Computed values

MACE-MPA-0 (machine-learned potential) run on Mg2GeSiO6 (space group R3), -0.5% biaxial strain in the (0001) plane finished: volume = 9.5 Å³/atom
PBEsol run on GaInO3 (space group Cm), under uniaxial strain of -1.5% in the [010] direction finished: volume = 11.9 Å³/atom; vs measured: unstrained GaInO3 (P63/mmc): volume 11.42 Å³/atom (diffraction)
r2SCAN run on BiSc2LaO6 (space group R32) finished: volume = 13.2 Å³/atom
PBE run on ZrMnAuIn (space group P4mm) finished: volume = 19.2 Å³/atom
Stillinger-Weber (force field) run on cubic cadmium(II) telluride finished: volume = 34.4 Å³/atom; vs measured: volume 34.01 Å³/atom (diffraction)
PET-OMAD-S (machine-learned potential) run on Al4Ga2NAs5 (space group P3m1) finished: volume = 20.8 Å³/atom
PET-MAD-S 1.6+D3(BJ) (machine-learned potential) run on wurtzite gallium(III) arsenide (space group P63mc) finished: volume = 22.5 Å³/atom; vs measured: GaAs (F-43m): volume 22.59 Å³/atom (diffraction)
PBE run on Ca2SrF6 (space group I4/mmm) finished: volume = 14.9 Å³/atom